AuSbO (Imma, No. 74) by r²SCAN+rVV10 => cell volume per atom 21.4 Å^3/atom
Bi₄O₅S (P2₁, No. 4) by r²SCAN+rVV10 => cell volume per atom 17.8 Å^3/atom
Y₃O₄ (Pnma, No. 62) by r²SCAN => cell volume per atom 13.4 Å^3/atom
Li₂CuO₂ (C2/m, No. 12) by HSE => cell volume per atom 9.1 Å^3/atom; vs experimental value: Li2CuO2 (Immm): volume 9.80 Å³/atom (diffraction)
Mo₇ReSi₁₆ (P4/mmm, No. 123) by GGA-PBEsol => cell volume per atom 13.2 Å^3/atom
Co₂PdS₄ (Imma, No. 74) by GGA-PBEsol => cell volume per atom 14.8 Å^3/atom
CoPb (P4/nmm, No. 129) by r²SCAN => cell volume per atom 21.0 Å^3/atom
Co₃Ni₃C (P-3m1, No. 164) by GGA-PBEsol => cell volume per atom 9.9 Å^3/atom
Zr2SnO6 (P42/mnm) by r²SCAN+rVV10 => cell volume per atom 12.6 Å^3/atom
MgMoO4 (P-421m), no spin by r²SCAN+U => cell volume per atom 10.9 Å^3/atom; vs experimental value: MgMoO4 (C2/m): volume 13.23 Å³/atom (293 K, diffraction)
B₆P (R-3m, No. 166) by r²SCAN => cell volume per atom 8.7 Å^3/atom
LaVF₇ (P2₁/c, No. 14) by r²SCAN+U+rVV10 => cell volume per atom 13.4 Å^3/atom